Calculated properties

Compound & Space group & System & Theory & V/N [Å³/atom] & lab value \\
\hline
cubic NiMo & Pm$\bar{3}$m & - & PBEsol & 12.9 & - \\
hexagonal boron nitride & - & (0001) in-plane biaxial strain of -4.5% & LDA & 7.8 & unstrained BN (P63/mmc): volume = 9.04 Å³/atom (diffraction) \\